SnTe3O8 (Ia-3) by r2SCAN → volume 15 Å³/atom; vs expt.: volume 14.42 Å³/atom (diffraction)
ordered Cs0.5Rb0.5ScO2 (P2/m) by r2SCAN+rVV10 → volume 15 Å³/atom